DFT results

Within r²SCAN, ordered AgAl0.5Ga0.5STe in P1 is found to have a V/N of 25.7 A^3/atom.
Cu5Sr in F-43m was studied in PBEsol, where its V/N equals 14.9 A^3/atom. Measurements on Cu5Sr (P6/mmm) find a volume of 16.21 Å³/atom (diffraction).
La4NAsSb2 in P2/m was studied in HSE06, where its softest optical mode frequency at q = 0 (negative if unstable) equals -164.8 cm-1.
Within DD-r²SCANH, GaLiRbCsH6 in P3m1 is found to have a calculated smallest valence-to-conduction band gap at the same k-point of 3.792 eV.